First-principles data

| compound | space group | system | functional | remark | result | experimental value |
|---|---|---|---|---|---|---|
| Si3C2Ge | I-4m2 | - | PET-MAD-S 1.6 (machine-learned potential) | - | formation energy 0.26 eV per atom | - |
| intermetallic ZrZn3 | Pm-3m | - | LDA | - | volume 15.4 Å³ per atom | - |
| barium zirconium titanium oxide (Ba3ZrTi2O9) | Cmmm | -1.5% strain applied along the [100] axis | PBE | - | energy relative to the unstrained cell 2.613 meV/atom; uniaxial stress, positive in tension -3.881 GPa | - |
| molybdenum aluminum germanide (Mo6AlGe) | Pm-3 | - | PBE | - | density of states within about 0.2 eV of the Fermi level 0.533 states/eV per atom | - |
| antifluorite Li2S | Fm-3m | - | HSE06@PBE | - | calculated band gap 4.31 eV | - |
| Se3Cl2 | P21/c | - | SevenNet-l3i5+D3(BJ) (machine-learned potential) | - | volume 24.8 Å³ per atom | - |
| In3PAsSb | Imm2 | - | revPBE+D3(BJ) | - | shear modulus (Hill average) 23.97 GPa; Young's modulus (Hill average) 62.77 GPa; Poisson's ratio (Hill average) 0.309; Vickers hardness (empirical estimate) 3.620 GPa; longitudinal speed of sound in a polycrystal 4.024 km/s; transverse speed of sound in a polycrystal 2.115 km/s | - |
| Sr2PtO2S2 | Imm2 | +1% strain applied along the [001] axis | PBE | - | volume 19.3 Å³ per atom | - |
| HfPtS4 | P2/m | -3% uniaxial strain along [001] | LDA | - | hole mass (harmonic mean over directions) 0.496 m_e; energy relative to the unstrained cell 5.531 meV/atom; uniaxial stress, positive in tension -2.992 GPa | - |
| AlNbAs2Cl2 | P2/m | - | LDA | doubtful | density of states within about 0.2 eV of the Fermi level 0.477 states/eV per atom | - |
| ordered Mg0.6Zn0.4O | R-3m | (0001) plane strained biaxially by -1.5% | LDA | - | calculated smallest direct gap 2.134 eV | - |
| bcc caesium | - | - | PW91 | - | density of states within about 0.2 eV of the Fermi level 1.291 states/eV per atom; mean Fermi velocity 5.371 10⁵ m/s; shear modulus (Hill average) 0.62 GPa; Young's modulus (Hill average) 1.68 GPa; elastic constant C11 2.18 GPa; elastic constant C12 1.88 GPa | shear modulus = 0.647 GPa (A2 (bcc)), Young's modulus = 1.7 GPa, C11 = 2.47 GPa (bcc, single crystal, 78 K), C12 = 2.06 GPa (cubic, single crystal, 78 K) |
| half-Heusler ScPdSb | F-43m | (110) plane strained biaxially by +1.5% | PBEsol | - | calculated smallest direct gap 1.091 eV | - |
| cesium scandium fluoride (CsScF4) | I-4m2 | - | LDA | - | mean electron effective mass 2.57 electron masses | - |
| CuAu-I ordered In0.5Ga0.5As | P-4m2 | - | PBE+D3(BJ) | - | lowest optical phonon at the zone centre (negative if imaginary) 54.93 cm⁻¹ | - |
| hafnium molybdenum nitride (HfMo2N3) | P-6m2 | (0001) plane strained biaxially by +2.4% | r2SCAN | - | volume 11.0 Å³ per atom | - |
| InAl4N5 | R-3m | - | PBEsol | - | static dielectric constant 22.6 | - |
| manganese oxide (Mn6O) | P-31m | +1% strain applied along the [0001] axis | PBE | - | density of states within about 0.2 eV of the Fermi level 1.167 states/eV per atom | - |
| InAl2BP4 | P3m1 | +1.5% strain applied along the [0001] axis | optB88-vdW | - | energy relative to the unstrained cell 2.630 meV/atom; uniaxial stress, positive in tension 2.791 GPa | - |
| indium gallium arsenide (In2GaAs3) | P3m1 | - | PBE | - | density 5.239 g/cm³; mean distance to the nearest neighbour 2.583 Å; lattice constant a 4.275 Å; lattice constant c 10.50 Å; mean distance from the As site to its 4 nearest neighbours 2.621 Å | - |
| WSSe | - | ultrathin sheet | PBE | doubtful | electron affinity 3.36 eV | - |
| ZrS2 (zirconium disulphide) | Pca2_1 | +1.5% strain applied along the [100] axis | HSE06@PBE | - | calculated band gap 1.81 eV | unstrained ZrS2 (1T octahedral layered, P-3m1): band gap = 1.68 eV |
| potassium zinc trifluoride fluoroperovskite | - | -2.4% strain applied along the [001] axis | PBE | - | energy relative to the unstrained cell 2.422 meV/atom; uniaxial stress, positive in tension -2.383 GPa | - |
| HInO2 | Pmn2_1 | +3% strain applied along the [001] axis | HSE06@PBE | - | calculated smallest direct gap 3.400 eV | HInO2 (Pmn21): optical gap = 3.7 eV (at an unstated temperature, by diffuse reflectance, on a powder) |